Computed values

## orthorhombic B6V5 (Cmmm), -1.2% biaxial strain parallel to (001)
GGA-PBEsol results
density of states within about 0.4 eV of the Fermi level: 0.364 states/eV per atom
energy relative to the unstrained cell: 5.352 meV/atom
mean in-plane stress, positive in tension: -8.433 GPa

## monoclinic Au2InPd7Sn2 (Cm)
GGA-PBEsol results
volume: 16.3 Å³/atom

## trigonal Ge6SSeTe4 (P-3m1)
vdW-DF2 results
remark: doubtful
hole mass (harmonic mean over directions): 0.105 m_e

## CrPt2In (P4/mmm), -1.2% biaxial strain in the (001) plane
MACE-MPA-0 (machine-learned potential) results
energy relative to the unstrained cell: 2.451 meV/atom
mean in-plane stress, positive in tension: -2.076 GPa

## cubic NZn4 (Pm-3m)
LDA results
remark: doubtful: it includes the strain energy of another functional's geometry
formation energy: 0.34 eV/atom

## orthorhombic F3FeNa (Cmcm), +2% [010] uniaxial strain, lateral dimensions fixed
GGA-PBEsol results
net magnetic moment: 0.80 μB/atom

## Sc8Cd3Ag (C2/m)
r²SCAN results
shortest distance from Sc to its first shell of neighbours: 3.035 Å
longest distance from Sc to its first shell of neighbours: 3.331 Å

## rhombohedral Au3NbSe3Te (R3m)
TASK results
median energy of the optical transitions: 4.170 eV

## CePtGa2 (Cmcm)
MS0 results
remark: doubtful: the average over energy may be far from the value at the Fermi level itself, and can even change the other way
density of states within about 0.2 eV of the Fermi level: 0.954 states/eV per atom

## rhombohedral Sc2SeSi (R-3m), +3% [11-20] uniaxial strain
MS-PBEl results
density of states within about 0.2 eV of the Fermi level: 0.188 states/eV per atom
mean Fermi velocity: 5.349 10⁵ m/s

## InGaMgO4 (R3m), +0.8% biaxial strain in the (0001) plane
GGA-PBEsol results
calculated band gap: 2.04 eV

## orthorhombic Al2CoNbNi2 (Pmma)
r2SCAN+rVV10 results
density of states within about 0.4 eV of the Fermi level: 0.621 states/eV per atom

## triclinic C12H10Cl2HgN2O4 (P-1), -1.5% biaxial strain parallel to (001)
rVV10 results
volume: 10.9 Å³/atom
measured: unstrained C12H10Cl2HgN2O4 (P-1): volume 11.63 Å³/atom (298 K, diffraction)

## monoclinic Hf2O8SiSn (P2/m)
MACE-MPA-0 (machine-learned potential) results
volume: 11.4 Å³/atom

## trigonal Al3Hf2Mn4 (P-3m1), FM ordering
GGA-PBEsol results
volume: 13.8 Å³/atom

## tetragonal NiO2Y (P4/mmm), same cell size and shape as LaNiO2
mBEEF results
calculated band gap: 0.00 eV

## tetragonal Ag4LiSc5 (P4/mmm)
HSEsol results
calculated band gap: 0.00 eV

## monoclinic C4H10Cl2N10Zn (C2/c), ε_biax = +3.6% in the (001) plane, all other strains zero
PBEsol+D3(BJ) results
calculated band gap: 4.42 eV

## hexagonal AlIrY (P-62m)
HSE results
density of states within about 0.2 eV of the Fermi level: 0.565 states/eV per atom

## Ga2Al5P7 (R3m), -2% uniaxial strain along [11-20]
GGA-PBEsol results
hole mass (harmonic mean over directions): 0.325 m_e
energy relative to the unstrained cell: 3.400 meV/atom
uniaxial stress, positive in tension: -2.648 GPa

## orthorhombic Co4GeSi3Ta2 (Amm2), same cell size and shape as Co4V2Si3Ge
r²SCAN results
mean distance to the nearest neighbour: 2.321 Å
mean distance from the Ta site to its 16 nearest neighbours: 2.929 Å

## cubic AlCuIrZr (P-43m)
GGA-PBEsol results
reflectance at 589 nm: 42.45 %
extinction coefficient at 589 nm: 2.061
refractive index at 193 nm: 1.638
extinction coefficient at 193 nm: 2.514

## tetragonal Ag2CoSiTe4 (I-4)
GGA-PBEsol results
remark: not the ground state
formation energy: 0.04 eV/atom

## Mg2Sb2O7 (C2/m)
optB88-vdW results
volume: 14.1 Å³/atom

## rhombohedral Al4AsGaP4 (R3m), +2.4% shear, axes [0001] and [11-20]
r²SCAN results
mean distance to the nearest neighbour: 2.373 Å
shortest distance from Ga to its first shell of neighbours: 2.369 Å
longest distance from Ga to its first shell of neighbours: 2.387 Å

## tetragonal HfNi2Si2 (I4/mmm)
PET-OMAD-S (machine-learned potential) results
volume: 13.3 Å³/atom

## tetragonal Ag8Al (I4/mmm)
EAM (force field) results
volume: 17.0 Å³/atom

## hexagonal MnSn2Zr6 (P-62m), at 2 GPa
r²SCAN results
lattice constant a: 7.957 Å
lattice constant c: 3.468 Å
density: 7.334 g/cm³
mean distance to the nearest neighbour: 2.821 Å
shortest distance from Zr to its first shell of neighbours: 2.590 Å
longest distance from Zr to its first shell of neighbours: 3.468 Å

## monoclinic Ga3SbSe6 (P21/m)
rev-vdW-DF2 results
hole mass (harmonic mean over directions): 0.539 m_e

## tetragonal CuHfTi (P4/nmm)
r²SCAN results
lattice constant a: 3.066 Å
lattice constant c: 10.73 Å
density: 9.546 g/cm³
mean distance to the nearest neighbour: 2.724 Å

## tetragonal Pt2TaTi5 (P-4m2), same cell size and shape as TaTi5Fe2
r²SCAN results
bulk modulus: 243 GPa

## monoclinic AsBrCl2Mn3 (Pm)
PBEsol+DMFT results
largest lasting moment of a d shell in the paramagnet: 4.830 μB
largest instantaneous moment of a d shell: 4.847 μB